{"formula": "VOBrF", "sg": "P4mm", "xc": "r2SCAN+U", "maximal altermagnetic spin-splitting energy [eV]": 0.05, "average altermagnetic spin splitting [eV]": 0.008, "stabilization energy of the best altermagnetic state over the best non-altermagnetic state [meV per magnetic atom]": 4.7}
{"formula": "AgSb2F12", "sg": "P-1", "xc": "r2SCAN+rVV10", "formation energy from the elements [eV atom⁻¹]": -2.26}
{"formula": "NaFeAs", "sg": "P4/nmm", "xc": "r2SCAN+rVV10", "calculated smallest direct band-gap energy Eg,dir [eV]": 0.60}
{"formula": "Au2 In1 Na2", "sg": "No. 166", "xc": "r²SCAN", "formation energy from the elements [eV atom⁻¹]": -0.29}
{"formula": "chromous fluoride", "sg": "No. 140", "xc": "r2SCAN+U", "density ρ [g/cm3]": 3.48, "energy relative to the most stable decomposition products [meV atom⁻¹]": 105, "measured": "CrF2 (monoclinic, P21/c): density = 3.79 g/cm³"}
{"formula": "Cu1 Y1 Zn1", "sg": "No. 62", "xc": "r²SCAN", "volume per atom [Å³/atom]": 18.5}
{"formula": "Bi1 Te3 Y3", "sg": "No. 160", "xc": "GGA-PBE", "density ρ [g/cm3]": 5.76, "energy relative to the most stable decomposition products [meV atom⁻¹]": 75, "E_coh [eV atom⁻¹]": 4.42}
{"formula": "Al2 Hg1 Se4", "sg": "No. 121", "xc": "r²SCAN", "volume per atom [Å³/atom]": 25.8, "measured": "Al2 Hg1 Se4 (I-4): volume = 24.99 Å³/atom (diffraction)"}
{"formula": "WB6", "sg": "Pnnm", "xc": "GGA-PBE", "formation energy from the elements [eV atom⁻¹]": 0.29}
{"formula": "Ag6 Al11 Ca2", "sg": "No. 166", "xc": "r²SCAN", "net spin moment [μB/atom]": 0.00}
{"formula": "F2 P4 Sn1", "sg": "No. 6", "xc": "optB86b-vdW", "volume per atom [Å³/atom]": 18.9}
{"formula": "NbVBr6", "sg": "R-3", "xc": "r2SCAN+U", "largest atom-resolved magnetic moment [μ_B]": 2.57, "net magnetization [T]": 0.00}
{"formula": "Co5 F14", "sg": "No. 2", "xc": "r2SCAN+U", "remark": "the magnetic order is undecided", "largest atom-resolved magnetic moment [μ_B]": 3.09, "net magnetization [T]": 0.14, "energy of the lowest non-ferromagnetic order relative to the ferromagnetic state [meV per magnetic atom]": -33}
{"formula": "O2 S3 Sb2 Sr2", "sg": "No. 13", "xc": "HSE", "calculated E_gap [eV]": 2.16, "measured": "O2 S3 Sb2 Sr2 (P21/c): band gap = 2.44 eV (powder, diffuse reflectance)"}
{"formula": "Sc12Ru4InGa", "sg": "Immm", "xc": "r²SCAN", "formation energy from the elements [eV atom⁻¹]": -0.46}
{"formula": "Lu2Au2In", "sg": "P42/mnm", "xc": "r²SCAN", "density ρ [g/cm3]": 12.91, "energy relative to the most stable decomposition products [meV atom⁻¹]": -14, "E_coh [eV atom⁻¹]": 4.45, "density of states at the Fermi level [per eV per atom]": 0.49}